Calculated properties

Task: estimate the DFT (r2SCAN) result for monoclinic Pt7Ag4 (space group C2/m).
Answer: shear modulus 55 GPa and Young's modulus 150 GPa

Q: What does DFT (r2SCAN) give for orthorhombic CaAg10Zn2(011) surface (space group Fmmm)?
A: The surface energy is 0.9 J/m².

Task: estimate the Meep, on r2SCAN+rVV10 result for monoclinic Sc2OI3 (space group C2/m) (gap: own, wavelength: 193, period: 100, width: 30, height: 150).
Answer: wire-grid extinction ratio at 193 nm 25.7 dB and wire-grid transmittance at 193 nm 29 %

Q: What does DFT (r2SCAN) give for monoclinic PbZrO4 (space group P2/c)?
A: The electronic permittivity by r2SCAN is 5.38.

Q: What does r2SCANh give for defect chalcopyrite zinc thiogallate?
A: The calculated band gap is 3.6 eV.

Task: estimate the Boltzmann equation in r2SCAN+U result for tetragonal lithium nickel vanadate (LiNiVO4) (space group P4_122) (temperature: 300).
Answer: mean width of the phonons, as a share of their frequency, at 300 K by the Boltzmann equation in r2SCAN+U 2.39 % and share of the lattice thermal conductivity that is tunnelling between modes at 300 K by the Boltzmann equation in r2SCAN+U 9.82 %

Task: estimate the r2SCAN0 result for cubic Sc3Al5O12 (space group Ia-3d).
Answer: calculated band gap 7.0 eV

Task: estimate the r2SCAN+rVV10 result for orthorhombic Sr2GeSe4 (space group Ama2).
Answer: volume 29 Å³ per atom
Experiment gives it a volume of 28.70 Å³/atom (diffraction).

Q: What does DFT (r2SCAN) give for La2Pd2In (space group P4/mbm)?
A: The phonon-limited resistivity at 300 K along the best direction in r2SCAN, with any correction for spin-orbit coupling is 52.94 μΩ cm.

Q: What does DD-r2SCANH with spin-orbit coupling give for As2SeS2 (space group P21/c)?
A: The excess of the least direct gap over the band gap by DD-r2SCANH is 0.15 eV.

Q: What does DFT (r2SCAN) give for cubic ordered AlSb0.125As0.875 (space group F-43m)?
A: The lattice thermal conductivity along a at 300 K by the Boltzmann equation in r2SCAN is 57.19 W/(m K), the lattice thermal conductivity along b at 300 K by the Boltzmann equation in r2SCAN is 57.19 W/(m K), the lattice thermal conductivity along c at 300 K by the Boltzmann equation in r2SCAN is 57.19 W/(m K), the free path beyond which half of the heat is carried at 300 K by the Boltzmann equation in r2SCAN is 424.3 nm, the mean lattice thermal conductivity with one isotope of each element at 300 K by the Boltzmann equation in r2SCAN is 57.84 W/(m K) and the share of the heat-carrying phonons' scattering that is by four-phonon collisions at 300 K by the Boltzmann equation in r2SCAN is 13.0 %.

Q: What does r2SCAN+U give for orthorhombic ferric molybdate?
A: The lowest optical vibration is 17 cm⁻¹.

Task: estimate the DFT (r2SCAN) result for monoclinic La3P2Te (space group C2/m).
Answer: width of the clear window above the lowest plasmon 0.59 eV, width of the hyperbolic range of photon energy 0.00 eV, chroma C* 3, lightness L* 62, redness a* -3 and yellowness b* 1

Q: What does AMSET (on r2SCAN's bands) give for orthorhombic Ba7SiN6 (space group Pbcn)?
A: The mobility of electrons in the photodiode is 41.7 cm²/(V s) and the mobility of holes in the photodiode is 3.4 cm²/(V s).

Q: What does hybrid DFT (HSE06) give for Zr2(PO4)2(SO4) (space group Pc)?
A: The calculated least direct gap is 6.31 eV.

Task: estimate the r2SCAN with the coupling to phonons result for orthorhombic Sc2Nb3Ge3 (space group Amm2).
Answer: Sommerfeld coefficient γ in r2SCAN, with any correction for spin-orbit coupling 11.27 mJ/(mol K²)